First-principles data

| Compound | Symmetry | System | Method | Remark | Result | lab value |
|---|---|---|---|---|---|---|
| tin zirconium germanide (SnZr$_3$Ge$_4$) | #215 | - | GGA-PBEsol | - | density 4.991 g cm⁻³; nearest-neighbor distance averaged over all atoms 2.639 Å; unit-cell parameter a 6.102 Å; average nearest-neighbor distance at the 4-coordinate Zr site 2.637 Å | - |
| ordered Ta$_{0.5}$Nb$_{0.5}$S$_2$ | #187 | - | PBE+D3(BJ) | - | atomic volume 18.8 Å³/atom | - |
| LiCrSi2O6 | C2/c | spins ferromagnetic | AM05 | - | magnetic moment 0.30 μ_B/atom | - |
| CoOPdSe | #160 | ε_[0001] = -0.75%, uniaxial | WC | - | calculated VBM–CBM gap 0.00 eV | - |
| Ca4FeTaO8 | Cmmm | - | GGA-PBEsol | - | density 5.120 g cm⁻³; nearest-neighbor distance averaged over all atoms 1.998 Å; unit-cell parameter a 5.360 Å; b lattice parameter 11.92 Å; lattice constant c 5.329 Å; average nearest-neighbor distance at the 9-coordinate Ca site 2.586 Å | - |
| B2 YZn | #221 | - | r²SCAN | - | atomic volume 22.7 Å³/atom | volume = 22.90 Å³/atom (diffraction) |
| ordered MoSe$_{1.5}$Te$_{0.5}$ | #156 | under biaxial strain of +1.5% in the (0001) plane | LDA (VWN) | - | calculated VBM–CBM gap 0.49 eV | MoSe1.5Te0.5 (alloy, P63/mmc): optical gap = 1.42 eV (1 layer, photoluminescence peak) |
| AlBN$_2$ | #8 | under biaxial strain of +1% in the (001) plane, other dimensions fixed | GGA-PBE | doubtful | direction-averaged hole mass m$_h$ (harmonic mean) 0.972 m0 | - |
| hcp Co | #194 | - | vdW-DF | - | magnetic moment 1.61 μ_B/atom | saturation moment per atom = 1.715 μB (extrapolated to 0 K) |
| C$_2$SiTi | #186 | - | revPBE | - | effective mass of electrons 0.37 m0 | - |
| hexagonal NiSe | #194 | at a pressure of 2.5 GPa | SCAN | - | atomic volume 14.7 Å³/atom | NiSe (P63/mmc) at ambient pressure: volume = 15.55 Å³/atom (diffraction) |
| rubidium copper sulfide (RbCu$_4$S$_3$) | #123 | under +1.8% shear between [110] and [001] | DFT-LDA | - | near-Fermi-level density of states (DOS, window half-width ≈ 0.2 eV) 0.501 states/eV per atom | - |
| ordered Cd$_{0.5}$Zn$_{0.5}$Se$_{0.5}$Te$_{0.5}$ | #160 | under biaxial strain of -3.6% in the (10$\bar{1}$0) plane | GGA-PBE | - | atomic volume 28.2 Å³/atom | - |
| CSi$_3$ | #160 | - | GGA-PBEsol | - | density 2.795 g cm⁻³; nearest-neighbor distance averaged over all atoms 2.014 Å; unit-cell parameter a 3.332 Å; lattice constant c 17.85 Å; average nearest-neighbor distance at the 4-coordinate C site 1.976 Å | - |
| IrPtCu9Al | Imm2 | - | MACE-MPA-0 (machine-learned potential) | - | atomic volume 12.7 Å³/atom | - |
| ReSSe | #160 | - | rev-vdW-DF2 | - | C13 32.42 GPa; C33 53.57 GPa; C44 12.43 GPa | - |
| ordered PdTe$_{0.5}$Se$_{0.5}$S | - | 2D slab, in-plane ε$_{xx}$ = ε$_{yy}$ = -1% | GGA-PBEsol | doubtful: it includes the strain energy of another functional's geometry | strain energy per atom -2.704 meV atom⁻¹ | - |
| CHfN$_2$Ti$_2$ | #44 | - | r²SCAN | - | near-Fermi-level density of states (DOS, window half-width ≈ 0.2 eV) 0.349 states/eV per atom | - |
| lithium silver chloride (Li$_2$AgCl$_3$) | #71 | - | GGA-PBEsol | - | direction-averaged hole mass m$_h$ (harmonic mean) 1.332 m0; polycrystalline shear modulus in the Voigt-Reuss-Hill approximation 15.57 GPa; E$_{VRH}$ 41.42 GPa; Poisson's ratio (Hill) 0.330; isotropic aggregate V$_P$ 4.176 km s⁻¹ | - |
| BaO$_6$SnSrTi | #131 | - | GGA-PBE | doubtful: the cells may differ in a second way, such as a distortion that only some of them made, so their differences needn't come from the stated change | atomic volume 13.5 Å³/atom | - |
| Bi$_2$GeS$_7$Sb$_2$ | #156 | - | r²SCAN | - | direction-averaged hole mass m$_h$ (harmonic mean) 0.361 m0 | - |
| LiAsBr₄ | C2/m, monoclinic | - | PBE+D3(BJ) | - | unit-cell parameter a 12.63 Å; b lattice parameter 3.798 Å; lattice constant c 6.636 Å; density 4.236 g cm⁻³; nearest-neighbor distance averaged over all atoms 2.658 Å; interaxial angle β in the conventional cell 98.63 degrees | - |
| ordered In$_{0.5}$Ga$_{0.5}$N | #8 | ε_[100] = +3%, uniaxial | GGA-PBE | doubtful: the gap is so narrow that the bands may be inverted | effective mass of electrons 0.04 m0 | - |
| cubic BaFeO3 | Pm-3m | - | r²SCAN | - | unit-cell parameter a 3.941 Å; density 6.542 g cm⁻³; nearest-neighbor distance averaged over all atoms 2.134 Å | a = 3.97 Å (cubic perovskite, powder); BaFeO3 (perovskite type): density = 6.303 g/cm³ (X-ray cell volume) |
| titanium sulfide (TiS$_2$) | #164 | ε_[1$\bar{1}$00] = -1.2%, uniaxial | DFT-LDA | - | lowest Γ-point phonon frequency excluding acoustic modes (imaginary reported as negative) 198.9 cm-1 | - |
| ordered Hf$_{0.5}$Zr$_{0.5}$Se$_2$ | - | 2D slab | GGA-PBEsol | - | lowest Γ-point phonon frequency excluding acoustic modes (imaginary reported as negative) 53.82 cm-1 | - |
| ordered Hf$_{0.5}$Zr$_{0.5}$S$_{0.75}$Se$_{1.25}$ | #156 | under biaxial strain of +2% in the (0001) plane | HSE06@PBE | - | calculated VBM–CBM gap 1.27 eV | - |
| spinel Co$_2$CuS$_4$ | - | under biaxial strain of +1.6% in the (001) plane | GGA-PBE | - | near-Fermi-level density of states (DOS, window half-width ≈ 0.4 eV) 0.500 states/eV per atom; strain energy per atom 4.335 meV atom⁻¹; half-trace of the in-plane stress tensor (compression negative) 2.811 GPa | - |
| ruthenium bromide (RuBr$_3$) | #193 | under biaxial strain of +2.4% in the (0001) plane, other dimensions fixed | r2SCAN+D3(BJ) | - | nearest-neighbor distance averaged over all atoms 2.500 Å; shortest Ru–neighbor distance in the first coordination shell 2.500 Å; distance from ruthenium to the furthest atom in its first coordination sphere 2.500 Å | - |
| Mo2STe3 | P3m1 | +1% biaxial strain in the (0001) plane | rev-vdW-DF2 | - | unit-cell parameter a 3.473 Å; lattice constant c 13.54 Å; density 7.124 g cm⁻³; nearest-neighbor distance averaged over all atoms 2.639 Å; shortest Mo–neighbor distance in the first coordination shell 2.468 Å; distance from molybdenum to the furthest atom in its first coordination sphere 2.740 Å | - |
| CdHgSeTe | P3m1 | - | Stillinger-Weber (force field) | - | compression modulus 47 GPa | - |
| ordered AlTe$_{0.25}$Se$_{0.5}$S$_{0.25}$ | - | 2D slab | HSE | - | calculated direct gap E$_g$,dir 2.310 eV | - |